DFT results

Task: estimate the SevenNet-0 (machine-learned potential) result for TiTaCo6 (space group P4/mmm).
Answer: Voigt–Reuss–Hill shear modulus 59.64 GPa, polycrystalline Young's modulus (Hill) 162.6 GPa, C11 240.5 GPa, C12 176.3 GPa, C13 177.8 GPa and C33 234.0 GPa

Q: What does SevenNet-l3i5 (machine-learned potential) give for TaNb3S8 (space group P2/m)?
A: The Voigt–Reuss–Hill shear modulus is 32.50 GPa and the polycrystalline Young's modulus (Hill) is 83.24 GPa.

Q: What does DFT-LDA give for beta-Si3N4 (space group P63/m) (started as P63/m)?
A: The Voigt–Reuss–Hill shear modulus is 120.4 GPa, the polycrystalline Young's modulus (Hill) is 310.6 GPa, the C11 is 416.7 GPa, the C12 is 195.6 GPa and the C13 is 110.6 GPa.
As measured, it has a shear modulus of 123 GPa (β), a Young's modulus of 310 GPa (ceramic, hot-pressed, Si3N4 > 95%), a C11 of 438 GPa (β, gas-pressure sintered polycrystal, single-crystal constants derived from X-ray elastic constants via Kröner model, X-ray diffraction), a C12 of 195 GPa (β, single crystal) and a C13 of 120 GPa (β, single crystal, single-crystal grains in sintered ceramic).

Q: What does DFT-LDA give for SnSi5 (space group Imm2) (constrained to the GeSi5 lattice)?
A: The Voigt–Reuss–Hill shear modulus is 57.99 GPa and the polycrystalline Young's modulus (Hill) is 149.0 GPa.

Task: estimate the PET-OMat-S (machine-learned potential) result for Ga3PAsSb (space group P3m1).
Answer: Voigt–Reuss–Hill shear modulus 34.11 GPa, polycrystalline Young's modulus (Hill) 84.77 GPa, C11 103.2 GPa, C12 30.49 GPa, C13 28.33 GPa and C33 113.7 GPa

Task: estimate the MACE-MPA-0 (machine-learned potential) result for ScNbB4 (space group Pmmm).
Answer: Voigt–Reuss–Hill shear modulus 201.1 GPa and polycrystalline Young's modulus (Hill) 473.3 GPa

Task: estimate the PET-OMat-S (machine-learned potential) result for Zr6AlSiC4 (space group P-6m2).
Answer: Voigt–Reuss–Hill shear modulus 101.9 GPa, polycrystalline Young's modulus (Hill) 249.1 GPa, C11 290.7 GPa, C12 84.60 GPa, C13 81.11 GPa and C33 274.2 GPa

Q: What does rigid-ion Morse (force field) give for cubic SrTiO3 (space group Pm-3m) (at 3 GPa)?
A: The Voigt–Reuss–Hill shear modulus is 101.9 GPa, the polycrystalline Young's modulus (Hill) is 257.8 GPa, the C11 is 277.7 GPa, the C12 is 135.8 GPa and the C44 is 129.8 GPa.
Experimentally, SrTiO3 (Pm-3m) at ambient pressure has a shear modulus of 112.8 GPa (pulse-echo ultrasonics at ambient conditions), a Young's modulus of 285 GPa and a C44 of 124 GPa (single crystal). Experimentally, SrTiO3 (cubic perovskite, Pm-3m) at ambient pressure has a C11 of 322 GPa (resonant ultrasound spectroscopy). Experimentally, SrTiO3 (cubic, Pm-3m) at ambient pressure has a C12 of 100.64 GPa (single crystal, 298 K).

Q: What does MACE-MPA-0 (machine-learned potential) give for IrCo2PdSi8 (space group P4/mmm)?
A: The Voigt–Reuss–Hill shear modulus is 37.63 GPa, the polycrystalline Young's modulus (Hill) is 104.7 GPa, the C11 is 226.7 GPa, the C12 is 106.2 GPa, the C13 is 147.2 GPa and the C33 is 198.1 GPa.

Q: What does PET-OMAD-S (machine-learned potential) give for In7PAs5Sb (space group R3m)?
A: The Voigt–Reuss–Hill shear modulus is 24.56 GPa, the polycrystalline Young's modulus (Hill) is 63.80 GPa, the Poisson's ratio (Hill) is 0.299, the Vickers hardness (empirical model) is 3.709 GPa, the longitudinal wave velocity of the polycrystalline aggregate is 3.943 km/s and the polycrystalline transverse sound velocity is 2.112 km/s.

Q: What does GFN1-xTB (tight binding) give for Al3PAs2 (space group Imm2)?
A: The Voigt–Reuss–Hill shear modulus is 31.76 GPa, the polycrystalline Young's modulus (Hill) is 82.51 GPa, the Poisson's ratio (Hill) is 0.299, the Vickers hardness (empirical model) is 4.796 GPa, the longitudinal wave velocity of the polycrystalline aggregate is 5.733 km/s and the polycrystalline transverse sound velocity is 3.070 km/s.

Q: What does SevenNet-0 (machine-learned potential) give for Ti2Mo2C3Si (space group P63/mmc)?
A: The Voigt–Reuss–Hill shear modulus is 54.00 GPa, the polycrystalline Young's modulus (Hill) is 149.8 GPa, the C11 is 262.7 GPa, the C12 is 192.8 GPa, the C13 is 191.2 GPa and the C33 is 325.2 GPa.

Task: estimate the SevenNet-l3i5 (machine-learned potential) result for CrFeNi2 (space group Pmmm).
Answer: Voigt–Reuss–Hill shear modulus 86.54 GPa and polycrystalline Young's modulus (Hill) 229.6 GPa

Q: What does MACE-MPA-0 (machine-learned potential) give for MgSnGe2O7 (space group C2)?
A: The Voigt–Reuss–Hill shear modulus is 49.19 GPa, the polycrystalline Young's modulus (Hill) is 131.4 GPa, the Poisson's ratio (Hill) is 0.335, the longitudinal wave velocity of the polycrystalline aggregate is 6.434 km/s, the polycrystalline transverse sound velocity is 3.202 km/s and the Debye temperature from elastic wave velocities is 459.8 K.

Q: What does Stillinger-Weber (force field) give for Cd4SSe2Te (space group P3m1)?
A: The Voigt–Reuss–Hill shear modulus is 28.40 GPa, the polycrystalline Young's modulus (Hill) is 71.83 GPa, the C11 is 87.91 GPa, the C12 is 32.33 GPa, the C13 is 30.00 GPa and the C33 is 97.87 GPa.

Q: What does r²SCAN give for Sc2GaAlO6 (space group R3)?
A: The Voigt–Reuss–Hill shear modulus is 94.31 GPa, the polycrystalline Young's modulus (Hill) is 243.8 GPa, the C11 is 372.1 GPa, the C12 is 179.8 GPa and the C13 is 109.5 GPa.